orthorhombic Sr2Zr2OSe5 in No. 38, at 3 GPa by SevenNet-l3i5+D3(BJ) (machine-learned potential) => volume 23.8 Å^3/atom
cubic Eu2HgIn in No. 225 by PBE => volume 30.2 Å^3/atom
orthorhombic HfSnS4 in No. 65 by PBEsol => volume 22.5 Å^3/atom
monoclinic NiZnAl2 in No. 11, -2% biaxial strain in the (010) plane by PET-OMat-S (machine-learned potential) => volume 14.1 Å^3/atom
trigonal TaSiC2 in No. 156 by PBEsol => volume 12.1 Å^3/atom
AlF3 in Pm-3m, +1.5% uniaxial strain along [001] by PET-OMat-S (machine-learned potential) => volume 12.2 Å^3/atom [measured: unstrained AlF3 (R-3c): volume = 10.92 Å³/atom (diffraction)]
rhombohedral PbSnO3 in No. 155 by MACE-MPA-0 (machine-learned potential) => volume 15.4 Å^3/atom [measured: PbSnO3 (Fd-3m): volume = 15.39 Å³/atom (diffraction)]
Gd2O2Se in I4/mmm by PBEsol => volume 17.7 Å^3/atom [measured: Gd2O2Se (P-3m1): volume = 17.81 Å³/atom (diffraction)]
Ba2YCu5S6 in C2/m, +0.75% biaxial strain in the (100) plane by PBE => volume 20.7 Å^3/atom
orthorhombic ordered InAs0.75Sb0.25 in No. 25 by PBEsol => volume 29.8 Å^3/atom
CoNiGe2 in Pmc21, -1.5% biaxial strain in the (100) plane by PET-OMat-S (machine-learned potential) => volume 13.4 Å^3/atom
tetragonal ordered Zr0.5Ti0.5N in No. 123, +1.5% uniaxial strain along [001] by PET-MAD-S 1.6 (machine-learned potential) => volume 11.1 Å^3/atom
GaAl2P3 in C222, -1% biaxial strain in the (010) plane by PBEsol => volume 20.1 Å^3/atom
orthorhombic ScBAs2 in No. 38 by PBEsol => volume 17.3 Å^3/atom
rhombohedral RuNiSi4 in No. 166 by PBEsol => volume 13.9 Å^3/atom
Bi2Te3 in R-3m by PBE+D3(BJ) => volume 33.4 Å^3/atom [measured: volume = 33.95 Å³/atom (diffraction)]
hexagonal In2GaAlS6 in No. 187, at 2 GPa by PET-MAD-S 1.6+D3(BJ) (machine-learned potential) => volume 20.2 Å^3/atom
NiAs-type TiAs, +0.8% biaxial strain in the (0001) plane by PBEsol => volume 17.3 Å^3/atom
Ti2ZrMoSi4 in Pmm2 by PET-OMat-S (machine-learned potential) => volume 15.7 Å^3/atom
orthorhombic PdIrGeSi in No. 31 by PET-OMat-S (machine-learned potential) => volume 15.5 Å^3/atom
cubic Ga2Si2O7 in No. 227, at 6 GPa by rSCAN => volume 8.4 Å^3/atom
hexagonal TaNb2N3 in No. 189 by PBE => volume 10.7 Å^3/atom
MgZnSiO4 in Imma, -1.2% uniaxial strain along [001] by SevenNet-0 (machine-learned potential) => volume 9.8 Å^3/atom
rhombohedral V2O3, at 2 GPa by MACE-MPA-0 (machine-learned potential) (remark: doubtful: it relaxed to a cell whose proportions differ from the given one's by over 8%) => volume 10.5 Å^3/atom [measured: V2O3 (R-3c) at ambient pressure: volume = 9.88 Å³/atom (diffraction)]